DFT results

KNaSnPbBr$_{6}$ (R3, #146) by DFT (PBEsol) → transverse elastic wave velocity in the polycrystal 1.095 km s⁻¹, Debye characteristic temperature from elastic data 112.8 K
AgCuAl$_{2}$ (I-4m2, #119) by DFT-LDA → volume 14.3 Å^3/atom
MoSSe (P2$_{1}$/m, #11), at the lattice parameters of ZrSSe by r2SCAN+rVV10 → density of states within about 0.2 eV of the Fermi energy 0.633 states/eV per atom
CuInSn (P2/m, #10) by DFT (PBEsol) (remark: doubtful) → ρ 8.130 g/cm3, β (conventional cell) 106.2 °
Mg$_{2}$Zn$_{2}$STe$_{3}$ (Pmm2, #25) by OFR2 → theoretical band gap 1.38 eV
Rb$_{2}$AuH$_{5}$ (I4mm, #107), +3.6% biaxial strain in (001), no Poisson relaxation by WC → theoretical smallest valence-to-conduction band gap at the same k-point 1.987 eV
NaPtPS$_{4}$ (I4/mcm, #140), under 1.5 GPa by r2SCAN meta-GGA → relative volume change -6.345 %
zirconium orthogermanate (ZrGeO$_{4}$) (Cmmm, #65), biaxial ε$_{∥}$ = -1.5%, (010) plane by DFT-LDA → strain-induced change in total energy 10.79 meV/atom, mean in-plane normal stress in the tension-positive convention -10.90 GPa
SrAuCuGe$_{2}$ (I-4m2, #119) by PET-OMAD-S (machine-learned potential) (remark: without LO-TO splitting) → highest Γ-point phonon frequency 212 1/cm
LiH4WNS4 (I-4) by rVV10 → hole effective mass (harmonic mean over directions) 1.466 mₑ
RuCoGaGe (F-43m, #216) by MACE-MPA-0 (machine-learned potential) (remark: without LO-TO splitting) → highest Γ-point phonon frequency 198 1/cm
ZrHfZn (I4mm, #107) by r2SCAN meta-GGA → density of states within about 0.2 eV of the Fermi energy 0.744 states/eV per atom, average band velocity magnitude at E$_{F}$ 3.769 10⁵ m/s
Mg3ZnO4 (Imm2), at 12 GPa by HSE06+BSE → BSE refractive index at 589 nm 1.801
AlS (R-3m) by PET-OMAD-S+D3(BJ) (machine-learned potential) → volume 20.5 Å^3/atom
In$_{2}$GaAsPSb (Cm, #8) by HSE06 hybrid DFT → theoretical band gap 0.46 eV
Ga$_{2}$B$_{5}$N$_{6}$P (R3m, #160) by r2SCAN meta-GGA (remark: without LO-TO splitting) → highest Γ-point phonon frequency 1220 1/cm
Ba$_{2}$BiSbO$_{6}$ (R-3, #148), biaxial ε$_{∥}$ = +1%, (0001) plane by r2SCAN meta-GGA → cell length a 6.141 Å, c-axis length 14.60 Å, ρ 7.330 g/cm3, average nearest-neighbour interatomic distance 2.195 Å, lattice strain perpendicular to the (0001) planes -0.913 % [experimental value: unstrained Ba2BiSbO6 (R-3): a = 6.057, c = 14.781 Å (diffraction)]
MgZn$_{2}$F$_{6}$ (P-31m, #162), under 4 GPa by r2SCAN meta-GGA → relative volume change -3.487 %
Y$_{4}$ZrCu (P4/mmm, #123) by r2SCAN+SOC → volume 27.4 Å^3/atom
MoRuNiAl (F-43m, #216), at the lattice parameters of TiRuNiAl by rMS-RPBEl → density of states within about 0.2 eV of the Fermi energy 0.981 states/eV per atom, average band velocity magnitude at E$_{F}$ 2.180 10⁵ m/s, spin polarization P close to the Fermi level -61.71 %, largest single-site spin moment (m$_{max}$) 0.589 Bohr magnetons
Sn$_{2}$Sb$_{2}$Te$_{2}$Se$_{3}$ (Cm, #8) by r2SCAN meta-GGA → maximum zone-centre phonon frequency ω$_{max}$ of the modelled cell 180.9 1/cm
LaGaCO (R-3m) by r2SCAN meta-GGA (remark: without LO-TO splitting) → highest Γ-point phonon frequency 653 1/cm
Ge$_{2}$SO$_{3}$ (P2$_{1}$, #4) by r2SCAN meta-GGA → theoretical band gap 3.25 eV
Ga$_{2}$Al$_{2}$Te$_{5}$Se (Cm, #8) by PET-OMat-S+D3(BJ) (machine-learned potential) → volume 27.5 Å^3/atom